Computed values

We ran DFT-HSE06 on AgCaPO4 [P3m1] and found that its calculated smallest direct band-gap energy Eg,dir is 4.32 eV.

We ran DFT-PBE on antiperovskite La3AlN [Pm-3m, #221] and found that its crystallographic density Dx is 5.74 g/cm³, its E_compound − E_competing phases is -72 meV/atom, its cohesive energy (E_coh) is 5.03 eV atom⁻¹ and its density of states at the Fermi level is 0.53 per eV per atom.

We ran DFT-r2SCAN on CoNiGa2Ge [P3m1] and found that its magnetization M is 0.00 μB per atom.

We ran DFT-r2SCAN on EuSi2 [I41/amd] and found that its magnetization M is 0.00 μB per atom.

We ran DFT-PBE on defect chalcopyrite HgIn2Te4 [I-4, #82] and found that its crystallographic density Dx is 5.99 g/cm³, its E_compound − E_competing phases is -22 meV/atom and its cohesive energy (E_coh) is 2.37 eV atom⁻¹. Experimentally, it has a density of 6.34 g/cm³ (tetragonal, chalcopyrite type, directly measured).

When Sr7S2Br10 [Pm, #6] is calculated with DFT-r2SCAN, the mean atomic volume is 30.3 Å³ per atom.

When Tl2CoI4 [P21/m] is calculated with r²SCAN+U+rVV10, the current spin polarization along the optimal direction is 0.0 %, the maximum altermagnetic spin splitting is 0.00 eV and the average altermagnetic (AM) splitting of opposite-spin bands is 0.000 eV.

We ran DFT-HSE06 on CaLu2HfO6 [Pmn21] and found that its calculated smallest direct band-gap energy Eg,dir is 4.78 eV.

We ran DFT-r2SCAN on KNp2O6 [P4/mmm] and found that its formation energy is -2.96 eV atom⁻¹.

When 3R-MoS2 [R3m, #160] is calculated with GW (G₀W₀@r²SCAN), the calculated Eg is 1.39 eV.

We ran DFT-HSE06 on HgI2 [R-3m, #166] and found that its calculated Eg is 2.55 eV. Measurements on HgI2 (P42/nmc) find a band gap of 2.15 eV (298 K, direct).

When KLiO [Cmce] is calculated with DFT-r2SCAN, the formation energy is -1.57 eV atom⁻¹.

We ran r²SCAN+rVV10 on zircon-type ScVO4 [I41/amd, #141] and found that its mean atomic volume is 11.6 Å³ per atom. As measured, it has a volume of 11.79 Å³/atom (296 K, diffraction).

When MnInAlS4 [I-4] is calculated with DFT-r2SCAN, the highest magnetic moment on any atom is 4.22 μ_B, the saturation magnetic polarisation Js is 0.00 T and the magnetic energy difference ΔE = E_other − EFM (lowest-energy other order) is -3 meV per magnetic atom.

We ran DFT-r2SCAN on Ti2Ni-type Hf2Co (NSP calculation) and found that its mean atomic volume is 17.8 Å³ per atom.

We ran DFT-r2SCAN on Dy3CoGaS7 [P63] (remark: 4f moments left out) and found that its magnetization M is 0.00 μB per atom.